DFT results

Mg2HfZrN4 [P2/m]
functional: r2SCAN
remark: doubtful
electron effective mass: 0.37 m0

Sc6AlGaSi4 [C2/m]
functional: vdW-DF2
average volume per atom: 19.6 Å3/atom

MgGa2Se4 [P-42m]
functional: PET-OMAD-S (machine-learned potential)
shear modulus (VRH average): 19.64 GPa
Hill Young's modulus EH: 50.61 GPa
elastic tensor component C11: 61.45 GPa
elastic tensor component C12: 43.03 GPa
elastic tensor component C13: 26.35 GPa
elastic tensor component C33: 51.70 GPa

C54 RuAl2, uniaxial [010] strain of +1.5%, laterally clamped
functional: GW (G0W0@HSE06)
calculated energy gap: 1.10 eV
expt.: unstrained RuAl2 (Fddd): band gap 0.3 eV (polycrystal, 95% dense, Arrhenius fit of resistivity above 500 K)

La3GeSe2 [C2/m]
functional: r2SCAN
DOS within ~0.4 eV of EF: 0.357 states/eV per atom

Zr2TaC2 [C2/c]
functional: r2SCAN
average volume per atom: 14.8 Å3/atom

TiSnPtTe6 [P3m1]
functional: rVV10
DOS within ~0.2 eV of EF: 0.641 states/eV per atom
shear modulus (VRH average): 13.16 GPa
Hill Young's modulus EH: 35.49 GPa
elastic tensor component C11: 77.55 GPa
elastic tensor component C12: 32.89 GPa
elastic tensor component C13: 24.94 GPa

SrPbF6 [Fm-3m]
functional: r2SCAN
calculated energy gap: 4.66 eV

TaRhNi2 [I-4m2]
functional: HSE06
calculated energy gap: 0.00 eV

CsNdS2 [P6_3/mmc], under biaxial strain of -3% in the (0001) plane
functional: PBEsol
magnetic moment: 0.75 μ_B/atom

HgZn3Se3Te [P3m1]
functional: HSE06
softest optical mode frequency at q = 0 (negative if unstable): 23.09 cm^-1

Mg6HgO7 [I4/mmm]
functional: SevenNet-0 (machine-learned potential)
shear modulus (VRH average): 63.39 GPa
Hill Young's modulus EH: 166.6 GPa
elastic tensor component C11: 272.9 GPa
elastic tensor component C12: 92.24 GPa
elastic tensor component C13: 103.1 GPa
elastic tensor component C33: 210.3 GPa

GeSnS2 [C2/m]
functional: LDA
remark: without LO-TO splitting
highest phonon wavenumber at q = 0 (without LO–TO splitting): 244 cm^-1

BaCu2Ni [R3m]
functional: PBEsol
formation energy: -0.01 eV atom⁻¹

Pd2Au2Sn [I4/mmm]
functional: PBEsol
average volume per atom: 16.7 Å3/atom

L12 TiAl3 [Pm-3m], under biaxial strain of +1% in the (001) plane
functional: WC
average volume per atom: 15.6 Å3/atom

V5Cu [Cmmm]
functional: MACE-MPA-0 (machine-learned potential)
average volume per atom: 13.1 Å3/atom

MnFe2Sn3 [Cmmm]
functional: PBEsol
average volume per atom: 17.3 Å3/atom

ZrCdIn2 [P4/mmm]
functional: HSE06
elastic tensor component C33: 157.3 GPa
elastic tensor component C44: 45.97 GPa
Poisson's ratio (Voigt–Reuss–Hill average): 0.264
vL (polycrystal): 4.266 km/s
polycrystalline transverse sound velocity: 2.416 km/s
Debye temperature from elastic constants: 287.4 K

K2In2SiGe3O12 [P1]
functional: r2SCAN
calculated energy gap: 3.49 eV

Hf3TiO8 [C2/m], under biaxial strain of -2.4% in the (001) plane
functional: r2SCAN
elastic strain energy: 14.07 meV per atom
half-trace of the in-plane stress tensor (compression negative): -7.824 GPa

AlBiCl6 [P312]
functional: vdW-DF
formation energy: -1.62 eV atom⁻¹

K2AlF5 [P4/mmm]
functional: PBEsol
formation energy: -3.27 eV atom⁻¹

SrLaAuS3 [Cmcm]
functional: MS1
harmonic mean of the directional hole effective masses: 0.680 m0